Within HSE06 hybrid DFT, an indium substitutional on mercury in ordered Cd<sub>0.5</sub>Hg<sub>0.5</sub>S [No. 166] (1 of 7 replaced) is found to have a calculated width of the largest electronic gap close to E<sub>F</sub> of 0.949 eV and a calculated gap between the highest occupied and lowest unoccupied levels of 0.000 eV.
Within DD-PBE0, a nitrogen substitutional on oxygen (site 1 of 3) in Hf<sub>2</sub>PbBaO<sub>6</sub> [No. 44] (1 of 18 replaced) (remark: doubtful: the run may have ended in a false, metastable or unconverged electronic or spin state) is found to have a calculated width of the largest electronic gap close to E<sub>F</sub> of 3.095 eV, a calculated gap between the highest occupied and lowest unoccupied levels of 0.051 eV and a maximum site-projected spin moment of 0.711 μ_B.
A neutral antimony-on-indium antisite (site 5 of 5) in Al<sub>3</sub>In<sub>5</sub>As<sub>6</sub>Sb<sub>2</sub> [No. 1] (32 atoms/cell) was studied in PBE0, where its calculated width of the largest electronic gap close to E<sub>F</sub> equals 0.809 eV and its calculated gap between the highest occupied and lowest unoccupied levels equals 0.809 eV.
Within r²SCAN+D3(BJ)-ATM, Ga2Al2AsSb3 [C2] is found to have a calculated width of the largest electronic gap close to E<sub>F</sub> of 1.032 eV and a calculated gap between the highest occupied and lowest unoccupied levels of 1.032 eV.
Within rVV10, an indium substitutional on aluminum (site 2 of 4) in Al<sub>4</sub>NP<sub>2</sub>As [No. 25] (1 of 16 replaced) is found to have a calculated width of the largest electronic gap close to E<sub>F</sub> of 0.707 eV and a calculated gap between the highest occupied and lowest unoccupied levels of 0.707 eV.
ordered PbSe<sub>0.25</sub>Te<sub>0.75</sub> [No. 2] was studied in HLE17, where its calculated width of the largest electronic gap close to E<sub>F</sub> equals 1.357 eV and its calculated gap between the highest occupied and lowest unoccupied levels equals 1.357 eV.
Within DFT (PBEsol), a sodium substitutional on magnesium in Bi<sub>2</sub>MgBa<sub>2</sub> [No. 15] (1 of 6 replaced) is found to have a calculated width of the largest electronic gap close to E<sub>F</sub> of 0.549 eV and a calculated gap between the highest occupied and lowest unoccupied levels of 0.000 eV.
Within HSE06 hybrid DFT, Cd5Zn2S6Se [R3m] is found to have a calculated width of the largest electronic gap close to E<sub>F</sub> of 2.118 eV and a calculated gap between the highest occupied and lowest unoccupied levels of 2.118 eV.
Experiment gives undoped Cu2ZnSiS4 (wurtz-stannite, Pmn21) a band gap of 3.1 eV (indirect, E parallel to c, extrapolated to 0 K). Ge substituting for Si in Cu2ZnSiS4 [Pmn21] (1 in 4) was studied in BEEF-vdW, where its calculated width of the largest electronic gap close to E<sub>F</sub> equals 1.218 eV and its calculated gap between the highest occupied and lowest unoccupied levels equals 1.218 eV.
Experimentally, MoSSe (Janus 1H monolayer, P3m1) has an optical gap of 1.75 eV (monolayer, 77 K, photoluminescence). Within rMGGAC, MoSSe [P3m1] is found to have a calculated width of the largest electronic gap close to E<sub>F</sub> of 0.567 eV and a calculated gap between the highest occupied and lowest unoccupied levels of 0.567 eV.
Within GW (G₀W₀@r²SCAN), a hydrogen substitutional on oxygen (5-fold site) in orthorhombic AlYO<sub>3</sub> (4.17% H-doped) is found to have a calculated width of the largest electronic gap close to E<sub>F</sub> of 4.736 eV and a calculated gap between the highest occupied and lowest unoccupied levels of 2.060 eV.
Zn<sub>7</sub>MgS<sub>5</sub>Se<sub>3</sub> [No. 156] was studied in B1WC, where its calculated width of the largest electronic gap close to E<sub>F</sub> equals 2.582 eV and its calculated gap between the highest occupied and lowest unoccupied levels equals 2.582 eV.
Al<sub>2</sub>GaSc<sub>3</sub>N<sub>6</sub> [No. 6] was studied in DD-r²SCANH, where its calculated width of the largest electronic gap close to E<sub>F</sub> equals 2.265 eV and its calculated gap between the highest occupied and lowest unoccupied levels equals 2.265 eV.
Experimentally, CdTe (F-43m) has a band gap of 1.56 eV (bulk). Within r²SCAN+D3(BJ), cinnabar-phase CdTe is found to have a calculated width of the largest electronic gap close to E<sub>F</sub> of 0.659 eV and a calculated gap between the highest occupied and lowest unoccupied levels of 0.659 eV.
In the lab, AlCuS2 (I-42d) shows a band gap of 3.49 eV (chalcopyrite, direct). chalcopyrite AlCuS<sub>2</sub> was studied in r²SCAN-L, where its calculated width of the largest electronic gap close to E<sub>F</sub> equals 2.090 eV and its calculated gap between the highest occupied and lowest unoccupied levels equals 2.090 eV.
Sb substituting for Te (site 1 of 2) in SrSn2Te3 [C2/m] (1 in 15) was studied in optB88-vdW (remark: doubtful: the cells may differ in a second way, such as a distortion that only some of them made, so their differences needn't come from the stated change), where its calculated width of the largest electronic gap close to E<sub>F</sub> equals 0.675 eV and its calculated gap between the highest occupied and lowest unoccupied levels equals 0.000 eV.